Computed values

## subsurface S_i in Rh(111), 1.8 S/nm², most stable site at a depth of 2.15–4.3 Å
RPBE on rescaled rev-vdW-DF2 geometries results
remark: the same calculation in rev-vdW-DF2 missed its lab check on pure metals
energy of absorption of sulfur with respect to gaseous H$_2$S minus H$_2$ (negative when exothermic): 2.23 eV
relative energy (on-surface sulfur taken as zero): 4.12 eV

## a free-standing (100) film of 6 cation layers cut from antipolar orthorhombic (Pbca) Hf0.5Zr0.5O2, indexed on a 10.0 × 5.2 × 5.1 Å cell, Hf and Zr in alternate planes, with 2 × (O replaced by NH) on each face per 27 Å² cell
r2SCAN+rVV10 results
remark: not checked against measurements; sensitive to the arrangement of H; the k-mesh can miss a band edge
electron affinity from the bulk CBM, averaged over both surfaces: 1.82 eV

## 4H-silicon carbide (P6$_3$mc), Ga atom occupying a C lattice site, 4H polytype, hexagonal C site, charge state +2, 3 unpaired electrons, free-carrier scattering neglected, defect concentration 1×10²⁰ cm⁻³, T = 300 K, RTA
HSE06 (partly with r2SCAN force constants) + T-matrix and Boltzmann transport results
remark: the same calculation in r2SCAN missed its lab check on dopants that give free carriers; the defect's scattering is probably a little low; leaves out scattering by the defect's spin or reorientation; from a small supercell, whose images affect the defect strongly
frequency at which the cumulative κ$_L$ reaches 50% of its total: 2.6 THz
phonon mean free path at 50% cumulative thermal conductivity: 1400 nm

## amorphous Si3N4 with 4.3 NH2 and 4.3 NH per nm², reaction N-H* + Ru(PhEt)(Et-chd) → N-Ru(PhEt)(Et-chd·H)* (Ru(PhEt)(Et-chd) = (1-ethyl-1,4-cyclohexadiene)(ethylbenzene)ruthenium), 1.16 nm² cell
r2SCAN+rVV10 results
remark: this method missed its lab check on barriers; a lower path may exist; its edge-sharing tetrahedra may be unusually reactive; one patch of a glass that a learned potential made; the slab has a lower form
transition-state energy referenced to the reactants at infinite separation: 0.80 eV

## an isolated pair of neutral Ga and Re atoms, lowest electronic state found, classical scattering by the repulsive part of the potential, by centre-of-mass energy
scalar-relativistic CCSD(T) results
remark: not checked against measurements; less sure, as one determinant describes the pair poorly
momentum-transfer cross section at 100 eV: 4.57 Å²

## orthorhombic Sr$_3$Al$_2$Si$_2$ (Immm), r2SCAN-relaxed structure, a < b < c
LAK + Boltzmann transport with a constant mean free path results
remark: the same calculation in r2SCAN missed its lab check; so anisotropic that a polycrystal's value can lie far from the mean; numerically unsure, as it hardly conducts in one direction
295 K Hall concentration (unsigned, from the mean Hall coefficient): 6.05 ×10²² cm⁻³

## acetylacetone (enol) adsorbed on bare GaAs(110), coverage 0.74 per nm², intact
r2SCAN+rVV10 results
net atoms-in-molecules (Bader) charge on the adsorbate: 0.01 e
vacuum energy level shift on adsorption: -1.16 eV

## amorphous indium gallium zinc oxide with an atomic ratio of In:Ga:Zn = 3:1:2, O atom (neighbours In at 2.03 Å (which has 5 O), In at 2.05 Å (6 O), In at 2.08 Å (6 O)), defect-free, melt-quenched sample 3, broadened by 1 eV, energy scale aligned to the experimental peak of ZnO
r2SCAN with half a core hole results
remark: not checked against measurements; a learned potential made the glass
peak absorption cross section at the oxygen K edge (1st peak out of 3): 1.16 Mb
peak absorption cross section at the oxygen K edge (2nd peak out of 3): 0.86 Mb
O K-edge XANES intensity at the top of peak 3 of 3 (as a cross section): 0.43 Mb

## the gas-phase reaction ZnH(OH) → Zn(OH) + H
CCSD(T)//PBE0-D3(BJ) results
ΔH$_{diss}$(298 K) of the bond: 348.6 kJ/mol

## melt-quenched amorphous InGaZnO$_4$ (quench rate 270 K/ps), O atom (neighbours Zn at 1.90 Å (which has 4 O), Zn at 1.97 Å (4 O), Zn at 2.01 Å (4 O), In at 2.27 Å (6 O)), defect-free quenched configuration #3
LAK ΔSCF on r2SCAN geometries results
remark: not checked against measurements; a learned potential made the glass
O 1s binding energy relative to the average for oxygen in the defect-free film: 0.20 eV

## polar orthorhombic (Pca21) Hf0.25Zr0.75O2 with uncompensated vacancies on 1.56% of the O sites, stress-free, one quasi-random Zr24Hf8O63 cell
DFT-HSE06 results
remark: not checked against measurements
bulk modulus (Voigt–Reuss–Hill average): 209 GPa
shear modulus (Voigt–Reuss–Hill average): 111 GPa

## surface decomposition of CO$_2$* to CO* + O* on the Si termination of tetragonal-phase WSi$_2$(112)
RPBE//rev-vdW-DF2 results
intrinsic activation energy of the surface step, from the adsorbed reactant: 0.60 eV
transition-state energy relative to the gas-phase reactant: 0.36 eV

## tetragonal Hf$_2$CuSb$_3$ (P-4m2)
DFT-r2SCAN results
lattice constant a: 3.901 angstrom
c: 8.551 angstrom
measured: a = 3.922, c = 8.595 Å (diffraction)

## bare Ir(111) surface, surface Ir atom (bonded to H and 9 Ir, and to C of the adsorbate; level with the adsorbate-free surface's top heavy atom) beside reacted BMe3 (split into C2H6B (on Ir) and CH3 (on Ir)), at a coverage of 0.98/nm²
PBEsol ΔSCF on r2SCAN+rVV10 geometries results
remark: its lab check passed, but had no case like this; other products may be lower
BE(Ir 4f7/2) relative to the Fermi edge with single-line experimental calibration: 60.66 eV
Ir 4f7/2 core-level shift with respect to the substrate line: -0.15 eV

## gas-phase dissociative electron attachment e⁻ + Ga(OMe)2 → Ga(OMe) + OCH3⁻
r2SCAN-D4//ωB97X-D3(BJ) results
remark: not checked against measurements
thermochemical threshold E$_{th}$(0 K): 0.17 eV

## orthorhombic Ba$_2$Pd (Pnma), r2SCAN-optimized geometry with lattice parameters b < a < c
HSE06 + Boltzmann transport with a constant mean free path results
remark: the same calculation in r2SCAN missed its lab check; so anisotropic that a polycrystal's value can lie far from the mean
295 K Hall concentration (unsigned, from the mean Hall coefficient): 0.756 ×10²² cm⁻³
carrier Hall mobility normalised to a mean free path of 1 nm at 295 K: 2.30 cm² V⁻¹ s⁻¹

## dual cation-doped m-Hf$_{0.5}$Zr$_{0.5}$O$_2$ (P21/c) with Gd on 6.25% and Sc on 6.25% of cation sites and charge-compensating vacancies on 3.12% of O sites, 0 GPa, Hf$_{14}$Zr$_{14}$Gd$_2$Sc$_2$O$_{62}$ quasirandom supercell, single configuration
r2SCAN+rVV10 results
density: 7.613 g cm⁻³
effective polar-mode frequency: 342 cm^-1

## surface reaction MoBr$_4$* + SiH$_3$* ⟶ MoBr$_3$* + SiH$_3$Br* on the Si-terminated Mo$_3$Si(110) slab
harmonic transition-state theory on rev-vdW-DF2 results
remark: this method missed its lab check on barriers; only an estimate, as no saddle converged
log10 of the forward reaction rate per site in s⁻¹ at unit coverages and 200 °C: 3.2
log10 of the forward reaction rate per site in s⁻¹ at unit coverages and 300 °C: 5.0
log10 of the forward reaction rate per site in s⁻¹ at unit coverages and 400 °C: 6.2
log10 of the reverse rate constant in s⁻¹ at 300 °C, per site at unit coverages: 0.3

## interstitial C in a stack of monoclinic HfO$_2$(001) sandwiched between Ti$_3$AlC(001) electrodes, in the terminating plane of the electrode at interface 1, density 7.5×10¹³ cm⁻²
DFT-PBEsol results
remark: one site in one model; the oxide holds a little charge at the Fermi level; only its sign was checked against measurements
electron barrier shift (positive for an increase in effective work function): 0.02 eV

## bare Ru(0001), reaction [C4H9S]* + RuCpEt(CO)2 → Et* + [C4H9S]Ru(C5H5)(CO)2 (RuCpEt(CO)2 = dicarbonyl(cyclopentadienyl)(ethyl)ruthenium) at a full inhibitor layer of butanethiol (bound by BuSH → C4H9S* + ½ H2; 5.7 per nm²), 1.57 nm² cell, gas at 10 Pa
transition-state theory on r2SCAN+rVV10 results
remark: not checked against measurements; from a constrained structure, not a true saddle; with estimated vibrations
log10 of the frequency factor for reaction of the adsorbed molecule in s⁻¹ at 250 °C: 11.1
log10 of the forward rate constant from the adsorbed state (s⁻¹) at 250 °C: -42.9

## Mo (Im-3m), in shear on (110) along [1-10], other stresses relaxed
DFT-r2SCAN results
shortest Mo–Mo bond length at peak stress among bonds present in the unstrained crystal: 2.7 angstrom
longest Mo–Mo bond length at peak stress (bonds as defined in the unstrained crystal): 3.42 angstrom

## gaseous Ta(NtBu)Cl, name: (tert-butylimido)chlorotantalum
B2GP-PLYP-D3(BJ)//ωB97X-D3(BJ) results
electronic energy difference (triplet minus singlet): 0.12 eV

## gaseous MoO2(OMe)2, name: dimethoxodioxomolybdenum
binary-encounter-Bethe (BEB) theory on Hartree-Fock orbitals with an ωB97M-V threshold results
remark: not checked against measurements; Hartree-Fock's electronic state may differ from DFT's
maximum of the total ionization cross section σ$_{ion}$(E) for electron collisions: 14.1 Å²
E(σ$_{max}$) for electron-impact ionization: 94 eV

## monoclinic hafnium oxide, Be atom occupying a Hf lattice site, atoms exchanged with reservoirs of the pure elements
r2SCAN with HSE06 band edges results
remark: not checked against measurements
defect formation energy at mid-gap: 5.61 eV
q minimizing the formation energy E$_f$(q) at E$_F$ = E$_g$/2 above the VBM: -2 e